First-principles data

SnZnAgZr [Pmmm]
functional: DFT (r2SCAN)
compression modulus: 104 GPa

CuZr2 [C2/m]
functional: DFT (r2SCAN)
compression modulus: 109 GPa

Mn3O4 [I41/amd]
functional: r²SCAN+U
compression modulus: 142 GPa
experiment: bulk modulus 132.6 GPa (synchrotron X-ray diffraction to 7.2 GPa)

Nb [Cccm]
functional: DFT (r2SCAN)
compression modulus: 170 GPa
experiment: Nb (Im-3m): bulk modulus 170.2 GPa (300 K)

AgMgCaGe2 [I-4m2]
functional: DFT (r2SCAN)
compression modulus: 63 GPa

Ir3Fe2Y2B4 [Fmmm]
functional: DFT (r2SCAN)
compression modulus: 197 GPa

Ba5As4 [Cmce]
functional: r²SCAN+rVV10
compression modulus: 36 GPa

OsBa2NaO6 [Fm-3m]
functional: DFT (r2SCAN)
compression modulus: 94 GPa

ZnCu2Zr3 [P4/mmm]
functional: DFT (r2SCAN)
compression modulus: 117 GPa

Y2CH2 [P-3m1]
functional: DFT (r2SCAN)
compression modulus: 99 GPa

MnMgTeO6 [P312]
functional: r²SCAN+U
compression modulus: 135 GPa

Zn2Au4Cu3 [C2/m]
functional: DFT (r2SCAN)
compression modulus: 149 GPa

SnRh [P213]
functional: DFT (r2SCAN)
compression modulus: 160 GPa

Mg2Ga6Sn [Imm2]
functional: DFT (r2SCAN)
compression modulus: 56 GPa

Tl5Te2Cl [I4/mcm]
functional: r²SCAN+rVV10
compression modulus: 26 GPa

Ca2InRhO6 [P21/c]
functional: DFT (r2SCAN)
compression modulus: 157 GPa